{"compound": "corundum-type Cr2O3", "method": "PBE0", "isotropic shear modulus [GPa]": 127, "isotropic modulus of elasticity E [GPa]": 323, "aggregate Poisson's ratio": 0.276, "elastic stiffness coefficient c11 [GPa]": 387, "elastic stiffness coefficient c12 [GPa]": 158, "elastic stiffness coefficient c13 [GPa]": 176, "observed": "shear modulus 129 GPa, Young's modulus 314 GPa (experimental value quoted through Pina et al.), Poisson's ratio 0.266 (isotropic average of measured elastic constants), C11 374 GPa (single crystal), C12 148 GPa (eskolaite, 298 K), C13 175 GPa (eskolaite, 298 K)"}